Calculated properties

MgZnO2 (space group Cm), (010) surface, 8.2 Å thin film
functional: DFT (PBEsol)
ionization energy: 5.72 eV

PbSi5C6 (space group P3m1), Sb_Si (site 3 of 5), sublattice concentration 1/15
functional: GFN1-xTB (tight binding)
computed largest spacing between adjacent energy levels near the Fermi level: 0.868 eV
computed energy of the lowest unoccupied state relative to the highest occupied state: 0.000 eV

Ir2Cu (space group I4/mcm), (101) surface, 5.3 Å film
functional: PET-OMAD-S (machine-learned potential)
γ_surf: 1.80 J/m^2

akimotoite (MgSiO3) (space group R-3), (11-20) surface, 7.1 Å film
functional: HSE06@PBE
electron affinity: 2.57 eV

P-copper tungsten sulfide
functional: PBE+D3(BJ)
cell volume per atom: 20.9 Å3/atom

W2CoB2 (space group Immm)
functional: DFT (PBE)
a: 3.188 Å
b-axis lattice constant: 4.568 Å
lattice parameter c: 7.107 Å
density: 14.39 g/cm³
nearest-neighbor distance averaged over all atoms: 2.103 Å
mean nearest-neighbour (NN) distance of cobalt for a coordination number of 4: 2.085 Å
measured: a = 3.177 Å (quoted experimental cell, on the paper's own axes)

TaNbC2 (space group P-6m2), vanadium replacing niobium, sublattice concentration 1/8
functional: DFT (r2SCAN)
density of states within about 0.4 eV of the Fermi energy: 0.384 states/eV per atom

cubic silicon nitride, neutral N_i, supercell of 28 atoms
functional: HSEsol
computed largest spacing between adjacent energy levels near the Fermi level: 1.130 eV
computed energy of the lowest unoccupied state relative to the highest occupied state: 0.000 eV
measured: undoped Si3N4 (Fd-3m): band gap 5.05 eV

Mn6CuAlC2 (space group P4/mmm), Ti substituting for Mn (site 1 of 3), 1 in 24
functional: DFT (PBEsol)
a: 3.757 Å
lattice parameter c: 7.644 Å
⟨d⟩ from the doped site to its 2 NNs: 2.019 Å
ΔV_atom/V_atom: 0.790 %

Ge2SiC3 (space group Cm)
functional: MACE-MPA-0 (machine-learned potential)
bulk modulus B0: 140 GPa

SiC (silicon carbide) (space group Imm2), neutral Cu_i, 30-site supercell, μ_Si at the Si-rich limit
functional: DFT (PBE)
formation energy: 2.39 eV

Sc2GaN3 (space group P-3m1), (10-10) surface, 5.4 Å thin film
functional: DFT (PBE)
ionization energy: 5.22 eV

CrSiTe3 (chromium silicon telluride) (space group R-3), 2D sheet, 2 monolayers
functional: HSEsol
maximum site-projected spin moment: 3.422 μ_B

In3GaAsP3 (space group Pm)
functional: PBE+D3(BJ)
cell volume per atom: 24.9 Å3/atom

HfSiO4 (hafnium orthosilicate) (space group Cmmm), (010) surface, 6.5 Å thin film
functional: DFT (LDA)
γ_surf: 1.31 J/m^2

Hf2N2S (space group P-3m1), C substituting for N, 25% C
functional: PW91
remark: doubtful: the moment doesn't fit the electron count, so bands are partly filled on this k-mesh
total magnetic moment per cell: 0.593 μ_B
maximum site-projected spin moment: 0.122 μ_B

Cd2Mg3Zn5Te10 (space group Pm)
functional: PET-OMat-S (machine-learned potential)
bulk modulus B0: 38 GPa

MgTa2O6 (space group P42/mnm), (100) surface, 7.1 Å film
functional: DFT (PBEsol)
nearest-neighbor distance averaged over all atoms: 1.917 Å
vertical distance between the film's topmost and bottommost nuclei: 6.811 Å
shortest nearest-neighbor distance: 1.818 Å

Sc2InAl3N6 (space group P3m1)
functional: DFT (PBE)
static dielectric constant ε0: 11.7

rhombohedral BiFeO3 (space group R3c), neutral O vacancy, 30-atom cell
functional: DFT (r2SCAN)
total magnetic moment per cell: 0.000 μ_B
maximum site-projected spin moment: 3.756 μ_B

Hf2GeSi3N8 (space group Pm)
functional: HSE06@PBE
computed band gap Eg: 3.38 eV

SnC (space group P63mc), neutral C vacancy (site 1 of 2), 32-atom cell
functional: hybrid DFT (HSE06)
remark: doubtful
total magnetic moment per cell: 0.500 μ_B
maximum site-projected spin moment: 0.122 μ_B

Pb2SnCd2S5 (space group R3m), (11-20) surface, 8.0 Å thin film
functional: MACE-MPA-0 (machine-learned potential)
γ_surf: 0.15 J/m^2

CdHgSe2 (space group P3m1), (11-20) surface, 6.6 Å thin film
functional: DFT (PBE)
electron affinity: 4.38 eV

Mg4SnGeSi2N8 (space group P1)
functional: GLLB-SC
me*: 0.34 m_0

Pb3SiGe2Sn2 (space group Fmm2)
functional: PW91
remark: doubtful: it includes the strain energy of another functional's geometry
formation energy from the elements: 0.24 eV/atom

CdZn3O4 (space group P3m1), (11-20) surface, 6.7 Å thin film
functional: r2SCAN+D3(BJ)
electron affinity: 4.68 eV

CuS (cupric sulfide) (space group Cmcm), (001) surface, 21.1 Å thin film
functional: MACE-MPA-0 (machine-learned potential)
γ_surf: 0.62 J/m^2

cubic Laves phase YIr2, Cu_Ir, sublattice concentration 1/16
functional: DFT (r2SCAN)
density of states within about 0.4 eV of the Fermi energy: 0.646 states/eV per atom

B1 barium monoxide, (001) surface, 11.2 Å thin film
functional: DFT (PBE)
remark: doubtful: it includes the strain energy of another functional's geometry
γ_surf: 0.27 J/m^2

MnS (manganese monosulfide) (space group R-3m), neutral H_i, supercell of 28 atoms
functional: DFT (PBEsol)
max. displacement of host atoms: 0.533 Å

MgZn2O3 (space group R3), Al_Zn (site 2 of 2), sublattice concentration 1/8
functional: DFT (PBE)
computed largest spacing between adjacent energy levels near the Fermi level: 1.566 eV
computed energy of the lowest unoccupied state relative to the highest occupied state: 0.000 eV
measured: MgZn2O3 (alloy, P63mc): band gap 3.99 eV (film, optical transmission)